DFT results

formula	symmetry	method	result	experiment
Ni2P	P-62m	vdW-DF-cx	a 5.826 angstrom; cell length c 3.331 angstrom	a = 5.857 Å (Fe2P type, XRD)
Rb4Ge(P2Se6)2	Pca21	HSE06+D3	a 13.870 angstrom; b-axis length 7.157 angstrom; cell length c 23.895 angstrom	a = 14.188, b = 7.357, c = 24.291 Å (293 K, diffraction, on the paper's own axes)
Ba6Al4(B6O13)(B6O14)(BO3)2	P-1	DFT (PBEsol)	a 7.023 angstrom; b-axis length 13.878 angstrom; cell length c 14.675 angstrom; α 86.44 deg; lattice angle β 89.20 deg; γ 83.67 deg	-
alpha-Pt2Si	-	hybrid DFT (HSE06)	a 3.945 angstrom; cell length c 5.899 angstrom	a = 3.93, c = 5.92 Å (ZrH2 type)
Li2In2SiS6	Cc	vdW-DF2	a 12.493 angstrom; b-axis length 7.177 angstrom; cell length c 12.499 angstrom; lattice angle β 110.43 deg	a = 12.074, b = 7.022, c = 12.08 Å (single crystal, 296 K, single-crystal diffraction, on the paper's own axes)
CsCl-type TlBr	-	optB86b-vdW	a 3.963 angstrom	a = 3.97 Å (cubic)
1T-PtS2	-	revPBE+D3	a 3.573 angstrom; cell length c 4.447 angstrom	a = 3.55, c = 5.03 Å (CdI2 type (C6))
PbHfO3	Pbam	BLYP	a 6.004 angstrom; b-axis length 11.927 angstrom; cell length c 8.350 angstrom	a = 5.858, b = 11.722, c = 8.225 Å (diffraction, on the paper's own axes)